Compound & Symmetry & Case & lab value & Functional & Remark & Result \\
\hline
tetragonal Cd$_{2}$SeTe & #122 & - & - & r2SCAN+SOC & - & V/N 31.9 Å³/atom \\
tetragonal IrPt$_{3}$ intermetallic & #139 & - & - & WC & - & density of states within about 0.2 eV of the Fermi energy 1.584 states/eV per atom; ⟨v$_{F}$⟩ 3.499 10⁵ m/s \\
tetragonal Fe$_{2}$B & #140 & - & ordered moment 1.9 μB (tetragonal CuAl2-type, for Fe) & DFT-r2SCAN & - & density of states within about 0.2 eV of the Fermi energy 0.464 states/eV per atom; degree of spin polarisation around E$_{F}$ -52.81 %; highest spin moment of any atom 2.499 Bohr magnetons \\
HfMnRu2 & P4/mmm & - & - & DFT-HSE06 & - & heat of formation -0.54 eV per atom \\
cubic MgZrIrIn intermetallic & #216 & [110] axis strained by +3%, remaining dimensions unchanged & - & WC & - & calculated VBM–CBM gap 0.62 eV \\
trigonal Hg$_{3}$Zn$_{5}$S$_{5}$Se$_{3}$ & #156 & under biaxial strain of +2.4% in the (0001) plane & - & SCAN0 & - & calculated direct band gap 1.651 eV \\
Rb2YScSeS3 & Pm & - & - & DFT (LDA) & - & V/N 24.9 Å³/atom \\
cubic MgScPtCu intermetallic & #216 & - & - & PET-OMAD-S (machine-learned potential) & - & V/N 16.0 Å³/atom \\
tetragonal Mg$_{4}$Rh$_{4}$PbSi$_{3}$ (magnesium rhodium lead silicide) & #107 & - & - & DFT (LDA) & - & density of states within about 0.4 eV of the Fermi energy 0.438 states/eV per atom \\
KCdSbBr5Cl & P1 & - & - & PET-OMAD-S (machine-learned potential) & - & Voigt–Reuss–Hill shear modulus 4.74 GPa; VRH-averaged elastic modulus E 12.58 GPa; highest phonon frequency at q = 0 for the cell used in the calculation 206.6 cm⁻¹; energy relative to the composition-weighted average of KCdSbCl$_{6}$ and KCdSbBr$_{6}$ in their P312 forms -0.437 meV atom⁻¹; Poisson's ratio (Voigt–Reuss–Hill average) 0.328; speed of sound (longitudinal, polycrystalline) 2.199 km/s \\
cooperite (PtS) & - & under biaxial strain of -3% in the (100) plane & - & DFT-r2SCAN & - & strain-induced change in total energy 35.83 meV atom⁻¹; mean in-plane stress σ$_{∥}$ (positive = tensile) -10.59 GPa \\
tetragonal MnPt$_{2}$Ga intermetallic & #123 & - & - & DFT-r2SCAN & not the ground state & V/N 14.7 Å³/atom \\
trigonal ZrNb2ReS8 & #156 & - & - & rVV10 & - & a-axis lattice constant 3.411 Å; c lattice constant 24.24 Å; calculated density 4.892 g cm⁻³; mean nearest-neighbour (NN) spacing 2.506 Å; minimum first-shell distance around Re 2.446 Å; d$_{max}$ from Re to its first coordination shell 2.447 Å \\
rhombohedral AgAlTe$_{2}$ (silver aluminum telluride) & #166 & - & - & MACE-MPA-0 (machine-learned potential) & - & elastic stiffness constant C$_{44}$ 6.63 GPa; Poisson's ratio (Voigt–Reuss–Hill average) 0.381; speed of sound (longitudinal, polycrystalline) 3.192 km/s; transverse sound velocity v$_{t}$ of the polycrystalline aggregate 1.402 km/s; θ$_{D}$ from elastic constants 160.8 K \\
AgIn2BiI6 & R3 & - & - & DFT-HSE06 & without LO-TO splitting & top zone-centre optical mode 117 cm⁻¹ \\
AuPS2 & Cm & - & - & PET-OMAD-S+D3(BJ) (machine-learned potential) & - & frequency of the lowest Γ-point optical mode (negative values denote imaginary frequencies) 79.97 cm⁻¹ \\